Calculated properties

Task: estimate the B3LYP result for NiPS3 in C2/m, #12 (remark: it relaxed far from the starting structure).
Answer: formation energy -0.47 eV per atom

Task: estimate the r2SCAN+D3 result for LuCo3B2 in P6/mmm (remark: in its own antiferromagnetic order).
Answer: magnetic moment 0.00 μB per atom

Q: What does GGA-PBE give for α-quartz GeO2 in P3121?
A: The lattice constant a is 5.091 Å and the lattice constant c is 5.766 Å.
As measured, GeO2 (P3121) has a = 4.987, c = 5.652 Å (α-quartz type, 299 K).

Task: estimate the r2SCAN+rVV10, corrected for spin-orbit coupling result for barium silver tin sulfide (BaAg2SnS4) in I222, #23.
Answer: formation energy -0.93 eV per atom

Task: estimate the PBEsol with ACBN0's U's result for orthorhombic PdS2 in Pbca, #61 (at the r2SCAN+rVV10 geometry).
Answer: calculated band gap 0.00 eV
In the lab, PdS2 (Pbca) shows a band gap of 0.7 eV.

Q: What does r²SCAN give for BGO (Bi4Ge3O12)?
A: The lattice constant a is 10.553 Å.
Experiment gives it a = 10.527 Å (eulytite type).

Q: What does PBE0 give for Ba3P3O10Cl in Pca2_1, #29?
A: The calculated least direct gap is 7.78 eV.

Task: estimate the LAK result for RbFeMo2O8 in P-3m1 (remark: without LO-TO splitting).
Answer: highest zone-center phonon 966 cm⁻¹

Q: What does optB86b-vdW give for bcc K?
A: The elastic constant C33 is 4.3 GPa, the elastic constant C44 is 2.9 GPa and the elastic constant C66 is 2.9 GPa.
When K (Im-3m) is measured, the C44 is 1.9 GPa (bcc, 298 K).

Task: estimate the HSE result for CoBr2 in P-3m1.
Answer: spin moment of Co 2.68 μB
Experimentally, it has an ordered moment of 2.8 μB (for Co, neutron diffraction).

Task: estimate the r2SCAN+D3 result for antifluorite Na2Se.
Answer: lattice constant a 6.719 Å
Measurements on Na2Se (Fm-3m) find a = 6.823 Å (antifluorite).

Q: What does HSE give for europium vanadium oxide (EuVO4) in I4_1/amd, #141?
A: The magnetic moment is 1.00 μB per atom.